First-principles data

We ran r2SCAN on CrFe2Ni9 (P4/mmm) and found that its net spin moment is 1.25 μB/atom.

When HgZn6Se7 (R3m) is calculated with PET-MAD-S 1.6 (machine-learned potential), the cell volume per atom is 23.6 A^3/atom.

When Lu9Al3O2 (P-3m1) is calculated with BEEF-vdW, the calculated band gap is 0.00 eV.

We ran WC on Ba2ScNbO6 (Amm2) (biaxially strained by -3% in the (010) plane) and found that its calculated lowest direct bandgap is 1.048 eV.

When Cu2IrAl3 (P4/mmm) is calculated with SevenNet-l3i5 (machine-learned potential), the elastic constant C11 is 121.1 GPa, the elastic constant C12 is 130.6 GPa, the elastic constant C13 is 130.0 GPa, the elastic constant C33 is 179.6 GPa and the elastic constant C44 is 51.30 GPa.

We ran SevenNet-0 (machine-learned potential) on SrTaO3 (I4/mcm) (remark: without LO-TO splitting) and found that its highest optical phonon frequency at Γ is 769 cm^-1.

When CaZrSO6 (P312) is calculated with BEEF-vdW, the G_VRH is 47.73 GPa, the aggregate Young's modulus Y (VRH) is 124.2 GPa, the elastic constant C11 is 248.6 GPa, the elastic constant C12 is 134.6 GPa and the elastic constant C13 is 40.62 GPa.

When Cu4In2Sn (R-3m) is calculated with rSCAN, the N(E) within ~0.2 eV of EF is 0.302 states/eV per atom.

When hexagonal PdTe (+2.25% shear, axes [0001] and [1-100]) is calculated with PBEsol, the N(E) within ~0.2 eV of EF is 0.493 states/eV per atom, the average band velocity magnitude at EF is 6.033 10⁵ m/s, the E(ε) − E(0) is 0.689 meV/atom and the tangential stress is 0.472 GPa.

When MgSb4Te7 (P-3m1) is calculated with vdW-DF-cx, the calculated band gap is 0.32 eV.

We ran N12 on chalcopyrite ZnSiAs2 (uniaxial strain ∥ [001]: +3.6%, transverse dimensions constant) and found that its directionally averaged hole effective mass (harmonic mean) is 0.152 mₑ.

When V2AlC MAX phase (P63/mmc) (+0.75% biaxial strain in the (10-10) plane) is calculated with SevenNet-l3i5 (machine-learned potential), the E(ε) − E(0) is 1.056 meV/atom and the avg. in-plane stress (+ = tension) is 1.841 GPa.

When SrMg3SiN4 (Cm) is calculated with PBEsol, the calculated band gap is 1.75 eV. In experiments on SrMg3SiN4 (I41/a), the band gap is 3.9 eV.

We ran r2SCAN on Zr6AgSn (Pm-3) and found that its ν_VRH is 0.269, its longitudinal acoustic velocity (polycrystalline average) is 4.984 km s⁻¹, its isotropic aggregate VS is 2.804 km s⁻¹ and its elastic Debye temperature θD is 332.5 K.

We ran r2SCAN on CsCuZnSe2 (Cmme) and found that its ρ is 5.037 g/cm^3, its mean NN distance is 2.597 angstrom, its a is 6.240 angstrom, its lattice constant b is 14.18 angstrom, its lattice parameter c is 6.256 angstrom and its mean distance d_avg of the 2 nearest atoms from the Cu site is 2.267 angstrom.

When Ni2CuTi5 (Imm2) is calculated with r2SCAN+rVV10, the N(E) within ~0.2 eV of EF is 1.346 states/eV per atom.

We ran HSE06+D3(BJ) on Ta2O5 (C2/m) and found that its cell volume per atom is 13.6 A^3/atom. Experiment gives Ta2O5 (Pmmm) a volume of 12.73 Å³/atom (diffraction).

We ran GAM on Pb4SSe2Te (R3m) (R3m configuration, 30% heteroatomic pairs) (remark: doubtful: it includes the strain energy of another functional's geometry) and found that its formation enthalpy is -0.36 eV/atom.

When La2Au6Si (P-3m1) is calculated with optB88-vdW, the cell volume per atom is 21.5 A^3/atom.

We ran LDA on CeIr3B (Pm-3m) and found that its formation enthalpy is -0.48 eV/atom.

We ran LDA on Ti3Pt3GeSi2 (Imm2) and found that its directionally averaged hole effective mass (harmonic mean) is 0.728 mₑ.

When cubic Cs2AgBiBr6 (biaxially strained by +2% in the (111) plane) is calculated with PBEsol (remark: without LO-TO splitting), the highest optical phonon frequency at Γ is 170 cm^-1. Experiment gives Cs2AgBiBr6 (Fm-3m) a highest zone-centre phonon of 177 cm⁻¹ (by Raman spectroscopy, on a single crystal).

We ran r2SCAN on Ta2TiWCo8 (P-4m2) (at a pressure of 6 GPa) and found that its relative volume variation is -2.527 %.

When Zr4Ni4LiAg (P4/mnc) is calculated with r2SCAN, the formation enthalpy is -0.32 eV/atom.